## stannite-type copper cadmium tin sulphide
hybrid DFT (HSE06) results
volume per atom: 21.6 Å³ per atom

## MgHg7S4Se4 [P3m1], -1.2% biaxial strain in the (11-20) plane
DFT (PBEsol) results
volume per atom: 26.7 Å³ per atom

## Zn4Li10O9 [P42/nmc], +1% (001) biaxial strain
hybrid DFT (HSE06) results
volume per atom: 9.5 Å³ per atom

## SnLu4SiS2 [I-4m2]
rev-vdW-DF2 results
volume per atom: 22.4 Å³ per atom

## Zn2RbCl5 [C2]
DFT (PBEsol) results
volume per atom: 27.6 Å³ per atom

## BaGe3O4 [P-62c], +2.4% (10-10) biaxial strain
PET-OMat-S (machine-learned potential) results
volume per atom: 18.2 Å³ per atom

## GaInLi2Se2Te2 [C2]
DFT (PBEsol) results
volume per atom: 27.5 Å³ per atom

## Mg2SnTe4 [I-42m]
DFT (r2SCAN) results
volume per atom: 36.6 Å³ per atom

## hexagonal perovskite barium nickel trioxide, +2% (0001) biaxial strain
DFT (PBEsol) results
volume per atom: 13.3 Å³ per atom
lab value: unstrained BaNiO3 (P63/mmc): volume 13.20 Å³/atom (diffraction)

## Hf3Rh2PdAl3 [P-62m], -2% biaxial strain in the (0001) plane
PET-OMat-S (machine-learned potential) results
volume per atom: 17.0 Å³ per atom

## GaNiPdHf [F-43m]
rMS-RPBEl results
volume per atom: 15.0 Å³ per atom

## hexagonal Al4SiC4, +2% axial strain in the [0001] direction
DFT (r2SCAN) results
volume per atom: 11.4 Å³ per atom
lab value: unstrained Al4SiC4 (P63mc): volume 11.20 Å³/atom (298 K, diffraction)

## MoW4Nb2Ta [R-3m]
GAM results
volume per atom: 16.6 Å³ per atom

## C6H11NO5 [P1]
r2SCAN+D3(BJ) results
volume per atom: 7.9 Å³ per atom
lab value: volume 8.15 Å³/atom (150 K, diffraction)

## C6Cl4S6Fe2 [C2/m], at 2 GPa
r2SCAN+rVV10+SOC results
volume per atom: 22.0 Å³ per atom

## ordered Cd0.5Zn0.5Se [Amm2]
r2SCAN+D3(BJ) results
volume per atom: 22.2 Å³ per atom

## double perovskite YBa2SbO6 [Fm-3m]
DFT (PBEsol) results
volume per atom: 14.8 Å³ per atom

## caesium hexafluoroaluminate (Cs3AlF6) [Fm-3m]
DFT (r2SCAN) results
volume per atom: 19.8 Å³ per atom
lab value: volume 20.26 Å³/atom (diffraction)

## VSn2Al3Ca3O14 [P321]
DFT (PBEsol) results
volume per atom: 12.3 Å³ per atom

## AlPt2Pd2 [I4/mmm], +3% axial strain in the [100] direction
MACE-MPA-0 (machine-learned potential) results
volume per atom: 15.1 Å³ per atom

## Pd2AgY3Si2Ge [Amm2]
DFT (r2SCAN) results
volume per atom: 19.4 Å³ per atom

## Zr2WVC4 [R-3m]
MACE-MPA-0 (machine-learned potential) results
volume per atom: 11.3 Å³ per atom

## C18H16Cl2N4Pd [P-1], at 1 GPa
r2SCAN+D3(BJ) results
volume per atom: 9.6 Å³ per atom
lab value: C18H16Cl2N4Pd (P-1) at ambient pressure: volume 10.46 Å³/atom (100 K, diffraction)

## nickel ditelluride (NiTe2) [Cmcm]
r2SCAN+rVV10 results
volume per atom: 23.0 Å³ per atom
lab value: NiTe2 (P-3m1): volume 22.94 Å³/atom (diffraction)

## AlCuAgMn [F-43m], +2% (001) biaxial strain
MACE-MPA-0 (machine-learned potential) results
volume per atom: 15.0 Å³ per atom

## Ni2RuGe4 [R-3m]
GAM results
volume per atom: 15.4 Å³ per atom

## Sc4ZnMgSe8 [F-43m]
MACE-MPA-0 (machine-learned potential) results
volume per atom: 24.9 Å³ per atom

## Al8Cu [I4/mmm], +1% (001) biaxial strain
HSEsol results
volume per atom: 15.7 Å³ per atom

## RaCr2Bi2 [I4/mmm], -1% biaxial strain in the (110) plane
DFT (r2SCAN) results
volume per atom: 30.0 Å³ per atom

## Pd18Ta2Cd3Mg [I4mm]
DFT (r2SCAN) results
volume per atom: 15.6 Å³ per atom

## ZrPtSi [P63mc]
DFT (r2SCAN) results
volume per atom: 17.2 Å³ per atom
lab value: ZrPtSi (Pnma): volume 16.17 Å³/atom (295 K, diffraction)

## ordered Hf0.75Ti0.25O2 [P-4m2]
DFT (PBEsol) results
volume per atom: 10.6 Å³ per atom